Computed values

formula & space group & case & functional & remark & V/N [A^3/atom] & lab value \\
\hline
orthorhombic ZnSb$_{2}$ & No. 33 & - & AM05 & - & 30.9 & - \\
NiAs-type scandium monotelluride & No. 194 & uniaxial [1$\bar{1}$00] strain of -2% & DFT-PBEsol & - & 24.3 & - \\
tetragonal ordered AlAs$_{0.2}$Sb$_{0.8}$ & No. 82 & P = 0.5 GPa & DFT-PBEsol & - & 27.7 & - \\
orthorhombic AgAl$_{3}$ & No. 59 & - & DFT (r2SCAN) & - & 16.2 & - \\
tetragonal LaSb$_{2}$O$_{4}$I & No. 123 & - & DFT (r2SCAN) & - & 18.4 & - \\
tetragonal Ta$_{2}$PdRu$_{5}$Si$_{4}$ & No. 139 & - & PET-MAD-S 1.6 (machine-learned potential) & - & 13.7 & - \\
Cd2BeSeTe2 & Imm2 & - & PET-OMAD-S (machine-learned potential) & - & 27.8 & - \\
GaAl2B2P5 & R3m & - & optB88-vdW & - & 17.1 & - \\
orthorhombic SrCaPt$_{2}$Ga & No. 44 & - & r2SCAN+SOC & - & 22.4 & - \\
D019 Sc$_{3}$In & - & - & HSE12s & - & 23.6 & volume = 23.13 Å³/atom (diffraction) \\
rhombohedral KAg$_{2}$InCl$_{6}$ & No. 148 & - & DFT (r2SCAN) & - & 28.9 & - \\
orthorhombic B$_{3}$P$_{2}$Sb & No. 44 & uniaxial [100] strain of +3.6% & PET-OMat-S (machine-learned potential) & - & 14.0 & - \\
tetragonal Sc$_{6}$CoNi$_{3}$Zn$_{2}$ & No. 107 & biaxial ε$_{∥}$ = -0.8%, (001) plane & DFT (r2SCAN) & - & 16.2 & - \\
tetragonal AlHf$_{4}$N$_{4}$ & No. 87 & - & PET-OMat-S (machine-learned potential) & - & 12.5 & - \\
B3N2P & Imm2 & -1% biaxial strain in the (100) plane & DFT-PBEsol & - & 7.5 & - \\
LiNbCoAl & F-43m & - & hybrid DFT (HSE06) & - & 12.7 & - \\
cubic Ru$_{4}$Hf$_{3}$Si & No. 229 & - & DFT-PBEsol & - & 15.4 & - \\
trigonal Ti$_{3}$S$_{2}$Se$_{4}$ & No. 156 & - & r2SCAN+D3(BJ) & - & 20.9 & - \\
Ni5Ag & Cmmm & - & DFT-PBEsol & - & 11.4 & - \\
tetragonal In$_{2}$SnSe & No. 122 & - & DFT (r2SCAN) & - & 33.1 & - \\
tetragonal SrCa$_{2}$LaRh & No. 123 & - & HISS & - & 37.8 & - \\
In4Al2As3Sb3 & P3m1 & - & r2SCAN+SOC & - & 29.8 & - \\
orthorhombic ScInCaSe$_{3}$ & No. 63 & - & MACE-MPA-0 (machine-learned potential) & - & 27.8 & - \\
tetragonal Ca$_{2}$IrAgC & No. 123 & - & SCAN & - & 19.9 & - \\
cubic In$_{4}$LaY & No. 216 & - & DFT-PBEsol & - & 25.4 & - \\
rhombohedral Cu$_{3}$S$_{2}$ & No. 155 & - & DFT (r2SCAN) & - & 15.1 & - \\
tetragonal Nb$_{2}$Ru & No. 139 & - & rMS-RPBEl & - & 16.5 & - \\
orthorhombic Cl$_{3}$F & No. 36 & - & sX-LDA & - & 23.0 & - \\
tetragonal CuAgCdSnSe$_{4}$ & No. 82 & - & DFT (r2SCAN) & - & 26.2 & - \\
Pt2Si & I4/mmm & - & MACE-MPA-0 (machine-learned potential) & doubtful & 15.6 & volume = 15.49 Å³/atom (diffraction) \\
Ga6P2As3Sb & P-4m2 & - & DFT (LDA) & - & 22.2 & - \\
orthorhombic TiRuAl$_{4}$ & No. 38 & - & rMS-RPBEl & - & 15.1 & - \\